First-principles data

formula; space group; case; functional; remark; result; measured
Gd₂Ni₃In₉ intermetallic; Cmcm; -; PBE+U; -; "cell length a 14.08 Å; unit cell dimension b 8.184 Å; c lattice constant 10.31 Å"; -
MnZnPI; Cm; +0.75% biaxial strain in the (010) plane; DFT (PBE); -; net magnetic moment μ 0.0 μB per atom; -
AlMo3; R-3m; -; MACE-MPA-0 (machine-learned potential); -; cell volume per atom 15 A^3/atom; -
gallium aluminum nitride (Ga₅AlN₆); R3; uniaxial [0001] strain of +0.8%; DFT (PBE); -; "cell length a 5.539 Å; c lattice constant 15.76 Å; D_calc 5.469 g/cm³; mean nearest-neighbor separation 1.943 Å; minimum first-shell coordination distance d_min of Al 1.908 Å; first-shell Al bond distance (max.) 1.926 Å"; -
AgCrSSe; R3m; -; DFT (PBEsol); -; cell volume per atom 19 A^3/atom; -
cobalt nickel silicide (Co₃NiSi₈); Cmmm; pressurized to 5 GPa; DFT (PBEsol); -; "cell length a 7.456 Å; unit cell dimension b 10.57 Å; c lattice constant 3.733 Å; D_calc 5.196 g/cm³; mean nearest-neighbor separation 2.275 Å"; -
AgGaOS; Pmm2; (010) biaxial strain, ε = -1.2%; DFT (PBEsol); -; "DOS within ~0.2 eV of E_F 0.123 states/eV per atom; E_strain 2.654 meV atom⁻¹; direction-averaged in-plane stress σ_ip (positive for tension) -1.960 GPa"; -
scandium copper indium oxide (ScCu₂InO₄); C2/m; uniaxial [001] strain of -1.5%; DFT (PBEsol); -; "E_strain 1.377 meV atom⁻¹; σ (uniaxial, tension positive) -2.002 GPa"; -
Na₂CO₃ (sodium carbonate); C2/m; (001) biaxial strain, ε = -1.2%; PBE0@PBE; -; theoretical lowest direct band-gap energy E_dir 6.520 eV; -
Ba₄Se₃O; Pm3̄m; -; HSE06@PBE; -; theoretical band gap 2.7 eV; -
ordered Ga₁.₅Al₀.₅O₃; Cm; uniaxial [010] strain of -3.6%; PET-OMAD-S (machine-learned potential); -; cell volume per atom 10 A^3/atom; -
scandium gallium arsenide (Sc₃GaAs₄); P3m1; -; DFT (PBEsol); -; "c44 15.80 GPa; Poisson's ratio (Voigt–Reuss–Hill average) 0.434"; -
Fe₅Co₃Ni₂ intermetallic; Cmmm; -; r2SCAN meta-GGA; -; net magnetic moment μ 2.0 μB per atom; -
WTiV2O8; P2/m; -; DFT (PBE); -; "DOS within ~0.4 eV of E_F 0.465 states/eV per atom; degree of spin polarisation around E_F 78.42 %; largest atomic spin magnetic moment 1.391 Bohr magnetons"; -
MoRu intermetallic; P6̄m2; under biaxial strain of +1.6% in the (0001) plane, other dimensions fixed; DFT-LDA; -; lowest ω_opt(Γ) (< 0 if imaginary) 136.9 1/cm; -
TiMg; P4/mmm; -; PET-OMat-S (machine-learned potential); -; ΔH_f 0.2 eV atom⁻¹; -
α-gallium oxide; -; (0001) biaxial strain, ε = +1.5%; r2SCAN meta-GGA; -; theoretical band gap 3.1 eV; unstrained Ga2O3 (α, corundum, R-3c): band gap 5.1 eV
NiAs-type NiBi; P63/mmc; -2% uniaxial strain along [0001]; r2SCAN meta-GGA; -; "cell length a 4.153 Å; c lattice constant 5.127 Å; D_calc 11.61 g/cm³; mean nearest-neighbor separation 2.641 Å; minimum first-shell coordination distance d_min of Ni 2.563 Å; first-shell Ni bond distance (max.) 2.719 Å"; unstrained NiBi (NiAs type (B8), P63/mmc): a = 4.08, c = 5.36 Å
Sn4S5Se2Te; Cm; -; DFT (PBEsol); -; DOS within ~0.4 eV of E_F 0.131 states/eV per atom; -
HfGe₂SiO₈; Pm; -; DFT (PBE); -; directionally averaged hole effective mass (harmonic mean) 1.556 m0; -
lithium aluminum hafnium oxide (LiAlHf₂O₆); P4/mmm; -; MACE-MPA-0 (machine-learned potential); without LO-TO splitting; ω_max(Γ) 808 1/cm; -
titanium palladium silicide (TiPdSi₂); Pmc2₁; uniaxial [001] strain of -3.6%; r2SCAN meta-GGA; -; "DOS within ~0.2 eV of E_F 0.362 states/eV per atom; E_strain 5.674 meV atom⁻¹; σ (uniaxial, tension positive) -3.670 GPa"; -
CoPd₃Ge₂Si₂; Pm; pressurized to 9 GPa; r2SCAN meta-GGA; -; "cell length a 5.547 Å; unit cell dimension b 3.311 Å; c lattice constant 6.042 Å; D_calc 8.673 g/cm³; mean nearest-neighbor separation 2.367 Å; minimum first-shell coordination distance d_min of Si 2.286 Å"; -
FePd2; P-3m1; -; PET-OMat-S (machine-learned potential); -; ΔH_f -0.1 eV atom⁻¹; -
titanium lead sulfide (Ti₃Pb₂S₂); R3̄m; -; DFT (PBEsol); -; theoretical band gap 0.0 eV; -
MgS; R3m; -; DFT-LDA; -; theoretical lowest direct band-gap energy E_dir 3.344 eV; -
Pb2SnTiO6; I4mm; -; HSE06 hybrid DFT; -; theoretical lowest direct band-gap energy E_dir 3.306 eV; -
MgCd2ZnO4; P3m1; -; MACE-MPA-0 (machine-learned potential); -; c44 22.03 GPa; -
AuCdSn₈ intermetallic; C222; -; DFT (PBEsol); -; ΔH_f 0.0 eV atom⁻¹; -
rhombohedral graphite (carbon); -; starting from the C2/m structure; rev-vdW-DF2; -; cell volume per atom 9 A^3/atom; volume 8.74 Å³/atom (diffraction)
Sn2S3Se; Imm2; -; PET-OMat-S (machine-learned potential); -; cell volume per atom 25 A^3/atom; -
ruthenium nickel silicide (RuNi₂Si₆); P3̄m1; -; DFT (PBE); -; ΔH_f -0.3 eV atom⁻¹; -